Computed values

ordered GeTe0.25Se0.75 (R3m) by PW91 => theoretical E_LUMO − E_HOMO 0.041 eV
ordered Sr0.5Ca0.5 (P4/mmm) by PET-OMat-S (machine-learned potential) => ΔE_mix vs. Fm-3m Ca and Fm-3m Sr 17.54 meV/atom
AlGaAs2 (P4/mmm), Zn substituting for Al, 1 in 8 by RPBE => average DOS within approximately ±0.4 eV of the Fermi level 0.485 states/eV per atom
β-digallium triselenide (Cc) by MS2 => theoretical widest gap in the density of states around EF 1.544 eV, theoretical E_LUMO − E_HOMO 1.544 eV; vs expt.: band gap = 1.96 eV (β, 300 K, indirect, electroabsorption)
Co1 Sc1 Si1 (Pnma) by LDA => average volume per atom 13.8 Å³/atom
m-hafnia by HSE06@PBE => theoretical bandgap energy 5.89 eV; vs expt.: band gap = 5.9 eV
2H-WTe2 (P63/mmc), sheet, 1 layer by RPBE => ionisation energy 4.48 eV
Ge1 Si1 Ti1 (Fdd2), (010) face, 6.4 Å thick layer by WC => theoretical bandgap energy 0.00 eV
Ge1 Sb2 Se1 Te3 (R3m) by optB88-vdW => average volume per atom 31.6 Å³/atom
Mo1 Se1 Te1 (P6_3mc), point defect V_{Mo}⁰, cell size N_atoms = 24 by rev-vdW-DF2 => average displacement of first-nearest-neighbor atoms away from the defect site -0.048 Å, maximum host-atom displacement Δr_max 0.092 Å
ditungsten boride (W2B) (I4/mcm), point defect Mo_{W}, 1/16 substitution by LDA => average DOS within approximately ±0.4 eV of the Fermi level 0.555 states/eV per atom
Au3 Pd5 (I4/mmm) by GGA-PBEsol => ρ 15.13 g/cc, mean nearest-neighbour (NN) spacing 2.785 Å, lattice parameter a 5.571 Å, cell length c 7.943 Å, average bond length from Au to its 12 closest atoms 2.793 Å, average bond length from Pd to its 12 closest atoms 2.793 Å
Mo2 S3 Se3 W1 (Cm), two-dimensional (2D) nanosheet, 2-layer stack by HSE06@PBE => theoretical bandgap energy 1.68 eV
ordered Hf0.5Zr0.5O2 (P2_1) by HSE06@PBE => theoretical widest gap in the density of states around EF 5.680 eV, theoretical E_LUMO − E_HOMO 5.680 eV
Cu2InAlO4 (P-3m1) by GGA-PBEsol => theoretical bandgap energy 0.68 eV
scandium(III) telluride (Sc2Te3), two-dimensional (2D) nanosheet by revTPSS => ionisation energy 5.27 eV